Calculated properties

* RbPt3Hg5 in P6/mmm: r2SCAN rigidity modulus 26 GPa, Young modulus 70 GPa
* LiAlSiS<sub>4</sub> in I-4, no. 82: r2SCAN computed minimum direct band gap 4.08 eV
* CaCeS<sub>2</sub> in R-3m, no. 166: PBE incompressibility 64 GPa
* LiSrAlF<sub>6</sub> in F-43m, no. 216: the Bethe-Salpeter equation (on r²SCAN's bands) S<sub>1</sub> exciton binding energy (BSE) 1.731 eV, first bright exciton energy above S<sub>1</sub> 539 meV, total oscillator strength density of the lowest-lying bright exciton 17.86 per nm³, f<sub>osc</sub> (first bright exciton, optimal polarization) 17.9 per nm³, ΔE<sub>ST</sub> 263.5 meV
* SnI2F2 in C2/m: HSE06 computed minimum direct band gap 1.99 eV
* RbB3O5 in C2/c: r²SCAN+rVV10 cell volume per atom 10.6 Å³ per atom; vs observed: RbB3O5 (P212121): volume 12.39 Å³/atom (diffraction)
* Tm<sub>2</sub>MgS<sub>4</sub> in Fd-3m, no. 227: PBE cell volume per atom 24.1 Å³ per atom
* La<sub>3</sub>V<sub>2</sub>N<sub>6</sub> in I4/mmm, no. 139: r2SCAN cell volume per atom 13.8 Å³ per atom; vs observed: volume 14.01 Å³/atom (diffraction)
* Hf3BN in Cmcm: r2SCAN cell volume per atom 14.3 Å³ per atom
* rocksalt-derived Mg<sub>2</sub>NbN<sub>3</sub> in C2/m, no. 12, compare: structure: LDA V<sub>0</sub> (LDA) 10.05 Å³ per atom, formation energy in the local density approximation -1.328 eV per atom
* NaV<sub>2</sub>O<sub>4</sub> in C2/c, no. 15: r²SCAN+U (remark: the magnetic order is undecided) magnetic moment 0.43 μB per atom
* Co<sub>3</sub>Be<sub>7</sub>Si<sub>2</sub> in I4/mmm, no. 139: r2SCAN magnetic moment 0.00 μB per atom
* rock-salt LaP in Fm-3m: HSEsol heat of formation -1.77 eV per atom; vs observed: formation enthalpy -72.2 kcal/mol (NaCl type)
* Y<sub>2</sub>NH<sub>3</sub> in P-3m1, no. 164: r²SCANh heat of formation -1.13 eV per atom
* CoBeP in Pnma, no. 62: r2SCAN cell volume per atom 10.7 Å³ per atom
* Ba<sub>2</sub>BiCoO<sub>6</sub> in I4/mmm, no. 139: HSE06 computed minimum direct band gap 1.71 eV, calculated density 7.58 g/cm3